SiC (space group P3m1) was studied in PET-OMAD-S (machine-learned potential), where its volume per atom equals 11 Å3/atom. In the lab, SiC (R3m) shows a volume of 10.33 Å³/atom (diffraction).
parascandolaite (F3KMg) (at 9 GPa) was studied in PW91 (remark: doubtful), where its mh* (harmonic average over directions) equals 2.362 m_e.
Within GGA-PBE, Bi2Cu3 (space group P-3m1) is found to have a volume per atom of 21 Å3/atom.
CaGaHSi (space group P3m1) was studied in PBEsol on HSE06 bands + SOC, where its electron mobility (directional average, 300 K) equals 291.5 cm²/(V s), its μe in the basal plane at room temperature equals 353.9 cm²/(V s), its electron mobility (∥ c, 300 K) equals 166.7 cm²/(V s), its orientation-averaged mobility of holes at room temperature equals 412.5 cm²/(V s), its basal-plane μp at room temperature equals 456.3 cm²/(V s) and its hole drift mobility μp (∥ c, T = 300 K) equals 325.1 cm²/(V s).
face-centered cubic Cd was studied in WC (remark: doubtful), where its density of electronic states g(E) within roughly 0.4 eV on either side of the Fermi level equals 0.370 states/eV per atom.
rock-salt CTi (space group Fm-3m) ((001) biaxial strain, ε = -0.8%) was studied in GGA-PBEsol, where its density ρ equals 5.088 g/cm^3, its average nearest-neighbor distance equals 2.129 Å, its min. C–1NN distance equals 2.129 Å, its maximum distance from C to its first-shell neighbors equals 2.155 Å and its strain perpendicular to the (001) plane equals 0.385 %. Experiment gives unstrained CTi (cubic, Fm-3m) a density of 4.92 g/cm³ (theoretical).
Cd2SSe (space group P-4m2) ((001) biaxial strain, ε = -2.4%) was studied in GGA-PBEsol, where its mh* (harmonic average over directions) equals 0.178 m_e, its Hill-averaged shear modulus GH equals 15.38 GPa, its Hill-averaged Young's modulus equals 42.51 GPa, its elastic stiffness constant C11 equals 85.26 GPa and its elastic stiffness constant C12 equals 37.26 GPa.
Within GGA-PBEsol, NbFeSb (space group F-43m) (at 3 GPa) is found to have a Hill-averaged shear modulus GH of 91.21 GPa, a Hill-averaged Young's modulus of 237.1 GPa, an elastic stiffness constant C11 of 362.3 GPa, an elastic stiffness constant C12 of 115.3 GPa and an elastic stiffness constant C44 of 74.32 GPa.
Within GGA-PBEsol, face-centered cubic Ir (at 12 GPa) is found to have a theoretical bandgap of 0.0 eV. When Ir (Fm-3m) at ambient pressure is measured, the band gap is 0 eV (a metal, no gap).
Within GGA-PBE, α-GeTe (space group R3m) ((0001) biaxial strain, ε = +2%) is found to have a strain energy of 5.637 meV atom⁻¹ and an average of the two in-plane principal stresses (tension taken as positive) of 1.675 GPa.
Be2SeS (space group P-4m2) was studied in PET-OMAD-S (machine-learned potential), where its shear sound speed (polycrystalline) equals 4.047 km/s and its ΘD (elastic) equals 535.0 K.
Ge2Sn (space group I41/amd) was studied in GGA-PBEsol, where its density ρ equals 5.481 g/cm^3, its average nearest-neighbor distance equals 2.548 Å, its a-axis lattice constant equals 4.217 Å, its lattice parameter c equals 17.99 Å and its ⟨d⟩ from the Sn site to its 4 NNs equals 2.629 Å.
Within GGA-PBEsol, Al2Cu (space group Cmcm) is found to have a volume per atom of 14 Å3/atom. As measured, Al2Cu (I4/mcm) has a volume of 14.96 Å³/atom (diffraction).
Within MACE-MPA-0 (machine-learned potential), HfTaN2 (space group P-3m1) is found to have a volume per atom of 11 Å3/atom.
hexagonal close-packed Lu was studied in DFT-LDA, where its density of electronic states g(E) within roughly 0.2 eV on either side of the Fermi level equals 1.589 states/eV per atom, its ⟨vF⟩ equals 3.368 10⁵ m/s, its direction-averaged Drude plasma frequency equals 4.439 eV, its ab-plane unscreened plasma frequency equals 3.782 eV, its bare c-axis plasma frequency ωp,c equals 5.524 eV and its direction-averaged ρλ equals 9.329 10⁻¹⁶ Ω m².
C2Ca-I (space group I4/mmm) (at 5 GPa) was studied in GGA-PBEsol, where its elastic stiffness constant C11 equals 133.0 GPa, its elastic stiffness constant C12 equals 57.62 GPa, its elastic stiffness constant C13 equals 20.33 GPa, its elastic stiffness constant C33 equals 310.4 GPa and its elastic stiffness constant C44 equals -2.38 GPa.